First-principles data

Q: What does GGA-PBE give for GaBP2 (space group R3m)?
A: The energy of formation is -0.1 eV per atom.

Q: What does PBE+U give for Na2La2V3O10 (space group I4/mmm)?
A: The energy of formation is -2.9 eV per atom.

Q: What does PBE+D3 give for RbLiS2 (space group P3m1) (remark: doubtful: it includes the strain energy of another functional's geometry)?
A: The energy of formation is -0.8 eV per atom.

Task: estimate the revTPSS result for InTlAlAs3 (space group Cm) (remark: doubtful: it includes the strain energy of another functional's geometry).
Answer: energy of formation -0.1 eV per atom

Task: estimate the GGA-PBE result for TaNb2VC2 (space group Cm).
Answer: energy of formation -0.5 eV per atom

Q: What does GGA-PBE give for Sc5InN6 (space group C2/m) (remark: doubtful: it includes the strain energy of another functional's geometry)?
A: The energy of formation is -1.5 eV per atom.

Q: What does PET-OMAD-S (machine-learned potential) give for In5AlSb6 (space group P3m1)?
A: The energy of formation is -0.1 eV per atom.

Q: What does SevenNet-0 (machine-learned potential) give for ZrMoN2 (space group P-6m2)?
A: The energy of formation is -1.0 eV per atom.

Q: What does GGA-PBE give for SiGe (space group P6_3/mmc)?
A: The energy of formation is 0.4 eV per atom.

Q: What does DFT-LDA give for MgAg2SiS4 (space group I-4) (remark: doubtful: it includes the strain energy of another functional's geometry)?
A: The energy of formation is -0.7 eV per atom.

Task: estimate the SevenNet-0 (machine-learned potential) result for Ti2Ag (space group I4/mmm).
Answer: energy of formation -0.1 eV per atom
In the lab, it shows a formation enthalpy of -6.901 kJ/mol (powder, direct synthesis calorimetry).

Task: estimate the DFT-LDA result for Ga3Te2S (space group P-3m1) (P-3m1 site ordering, fraction of unlike pairs = 17%) (remark: doubtful: it includes the strain energy of another functional's geometry).
Answer: energy of formation -0.3 eV per atom

Task: estimate the PBE+D3 result for KLaAu4O8 (space group I-4) (remark: doubtful: it includes the strain energy of another functional's geometry).
Answer: energy of formation -1.0 eV per atom

Q: What does GGA-PBE give for K3PBr6 (space group Fm-3m)?
A: The energy of formation is -1.2 eV per atom.

Task: estimate the GGA-PBE result for Ba3HfSn2O9 (space group P-3m1) (remark: doubtful: it includes the strain energy of another functional's geometry).
Answer: energy of formation -2.6 eV per atom

Q: What does PET-OMat-S (machine-learned potential) give for Cs3SbAsI9 (space group P3m1)?
A: The energy of formation is -1.0 eV per atom.

Task: estimate the PBE+D3(BJ) result for AgF2 (space group Fm-3m).
Answer: energy of formation -0.9 eV per atom
Experimentally, AgF2 (Pbca) has a formation enthalpy of -370 kJ/mol (298 K).

Task: estimate the LAK result for Ge4Bi3SbTe10 (space group Pm) (remark: doubtful: it includes the strain energy of another functional's geometry).
Answer: energy of formation 0.0 eV per atom

Q: What does PBE+U give for TlInCr4O9 (space group C2/m)?
A: The energy of formation is -1.9 eV per atom.

Q: What does r²SCAN+rVV10 give for Ru2MoGe2Si4 (space group Cm) (remark: doubtful: it includes the strain energy of another functional's geometry)?
A: The energy of formation is -0.3 eV per atom.

Task: estimate the GGA-PBE result for AlGa3N4 (space group P3m1).
Answer: energy of formation -0.6 eV per atom

Task: estimate the vdW-DF-cx result for Sr2ScNbO6 (space group C2/c) (remark: doubtful: it includes the strain energy of another functional's geometry).
Answer: energy of formation -3.5 eV per atom

Q: What does GGA-PBE give for monoclinic Nb6C5?
A: The energy of formation is -0.7 eV per atom.

Task: estimate the rVV10 result for TaReMoP3 (space group Amm2).
Answer: energy of formation -0.5 eV per atom